Cd2Zn2Se3Te (Pmm2), +2.4% shear strain between [001] and [010] by GGA-PBE => lowest optical-branch frequency at the BZ center (negative for an imaginary mode) 38.37 cm⁻¹
L11 CuPt (R-3m) by GGA-PBEsol => mean atomic volume 13 Å3/atom
hematite (Fe<sub>2</sub>O<sub>3</sub>), ferromagnetic configuration by GGA-PBEsol => calculated bandgap 0.0 eV [expt.: Fe2O3 (hematite, R-3c): band gap = 2.2 eV]
ZrSi<sub>7</sub>C<sub>8</sub> (Pm) by GFN1-xTB (tight binding) => m<sub>e</sub>* 2.63 m_0
rutile-type NiF<sub>2</sub> by PBE0 => calculated bandgap 6.8 eV [expt.: band gap = 9.0 eV]
Ba<sub>3</sub>GeO<sub>5</sub> (I4/mcm), +1.5% equibiaxial strain in (001) by GGA-PBE => a-axis lattice constant 7.521 Å, unit cell dimension c 11.58 Å, density 5.726 g/cm3, average nearest-neighbour interatomic distance 2.208 Å, minimum distance from Ba to its nearest neighbors 2.653 Å, largest Ba–ligand distance in the first coordination shell 3.128 Å [expt.: unstrained Ba3GeO5 (tetragonal): density = 5.79 g/cm³]
Bi, 2D sheet by HSEsol (remark: doubtful: the k-points may have missed a band edge, or a crossing of bands) => IP 4.2 eV
monoclinic HfO<sub>2</sub> by r2SCAN+rVV10 => calculated direct gap E<sub>g</sub>,dir 4.648 eV [expt.: smallest direct gap = 5.61 eV (monoclinic, powder, 300 K, diffuse reflectance)]
V<sub>2</sub>NaO<sub>5</sub> (Pmmn) by PBE0 => calculated bandgap 1.9 eV [expt.: optical gap = 0.9 eV (single crystal, 300 K, ellipsometry)]
hexagonal ReB<sub>2</sub> (P6<sub>3</sub>/mmc), under uniaxial strain of +1% in the [1-100] direction by GGA-PBEsol => mean atomic volume 9 Å3/atom [expt.: unstrained ReB2 (P63/mmc): volume = 9.08 Å³/atom (diffraction)]
spinel Cr<sub>2</sub>MnS<sub>4</sub> (Fd-3m) by r²SCAN (remark: not the ground state) => mean atomic volume 19 Å3/atom [expt.: volume = 18.45 Å³/atom (diffraction)]
Ni<sub>3</sub>CoB<sub>2</sub> (C2), -3.6% equibiaxial strain in (100) by GGA-PBE => near-Fermi-level density of states (DOS, window half-width ≈ 0.4 eV) 0.793 states/eV per atom, largest local spin magnetic moment μ<sub>spin</sub> 0.008 μB, energy difference ΔE with respect to the unstrained lattice 29.89 meV atom⁻¹, half-trace of the in-plane stress tensor (compression negative) -15.65 GPa
HfSnGe2O8 (Cmmm) by GGA-PBEsol => a-axis lattice constant 6.489 Å, cell length b 6.589 Å, unit cell dimension c 6.100 Å, density 7.264 g/cm3, average nearest-neighbour interatomic distance 1.932 Å
SiGe (Pmma), +1.2% biaxial strain in the (100) plane by Tersoff (force field) => mean atomic volume 22 Å3/atom
PbSnZn<sub>6</sub>O<sub>2</sub> (Fm-3m) by r²SCAN => near-Fermi-level density of states (DOS, window half-width ≈ 0.2 eV) 0.290 states/eV per atom
AlSc<sub>4</sub>N<sub>5</sub> (I4/mmm), pressurized to 5 GPa by r²SCAN => mean atomic volume 11 Å3/atom
CuAlInO<sub>4</sub> (R3m) by GGA-PBEsol (remark: doubtful: it includes the strain energy of another functional's geometry) => formation energy from the elements -1.8 eV/atom
MoWO<sub>6</sub> (P4/nmm), -3% equibiaxial strain in (001) by GGA-PBEsol => (001) out-of-plane strain 4.199 %
NiFeB<sub>2</sub> (I-4m2), +2.4% equibiaxial strain in (100) by GGA-PBE => magnetic moment 0.3 μB/atom
high quartz (SiO<sub>2</sub>), under uniaxial strain of +0.75% in the [1-100] direction by r2SCAN+D3(BJ) => mean atomic volume 14 Å3/atom [expt.: unstrained SiO2 (P6222): volume = 13.23 Å³/atom (diffraction)]
Co<sub>5</sub>Ni<sub>4</sub>Mn (P3m1), under uniaxial strain of +1.5% in the [1-100] direction by MEAM (force field) => energy difference ΔE with respect to the unstrained lattice 1.805 meV atom⁻¹, σ (uniaxial, tension positive) 3.446 GPa
PtSnS<sub>2</sub>Te<sub>2</sub> (P2/m), -0.75% equibiaxial strain in (001) by GGA-PBEsol => mean atomic volume 24 Å3/atom
PaCl<sub>4</sub> (I4<sub>1</sub>/amd) by GGA-PBEsol (remark: without LO-TO splitting) => highest phonon wavenumber at q = 0 (without LO–TO splitting) 299 cm⁻¹
Ti (P6/mmm), +1% equibiaxial strain in (10-10) by LDA => near-Fermi-level density of states (DOS, window half-width ≈ 0.2 eV) 1.026 states/eV per atom
ZrHf (P-6m2), -4.5% biaxial strain in (0001), no Poisson relaxation by r²SCAN => average nearest-neighbour interatomic distance 3.073 Å, minimum distance from Zr to its nearest neighbors 3.073 Å, largest Zr–ligand distance in the first coordination shell 3.105 Å
Nb<sub>4</sub>Cr<sub>2</sub>C<sub>3</sub> (P-3m1) by GGA-PBE => mean atomic volume 13 Å3/atom
HfNb2TiO8 (Pm), +2.4% uniaxial strain along [100] by r²SCAN => a-axis lattice constant 4.914 Å, cell length b 3.027 Å, unit cell dimension c 9.437 Å, density 6.390 g/cm3, average nearest-neighbour interatomic distance 1.999 Å, minimum distance from Ti to its nearest neighbors 1.957 Å
Ge3TiO8 (Immm), on the lattice of Ge3SiO8 by PW91 => calculated direct gap E<sub>g</sub>,dir 2.014 eV
NiVGeSi (Pmn2<sub>1</sub>) by GGA-PBE => magnetic moment 0.2 μB/atom
Zn<sub>2</sub>SrPAs (P3m1) by GGA-PBEsol => formation energy from the elements -0.7 eV/atom
Ni<sub>2</sub>Tm<sub>5</sub>Sb (I4/mcm) by GGA-PBE => a-axis lattice constant 7.511 Å, unit cell dimension c 13.22 Å
Al<sub>4</sub>Ni<sub>2</sub>CoTi (Pm) by rSCAN => near-Fermi-level density of states (DOS, window half-width ≈ 0.2 eV) 0.517 states/eV per atom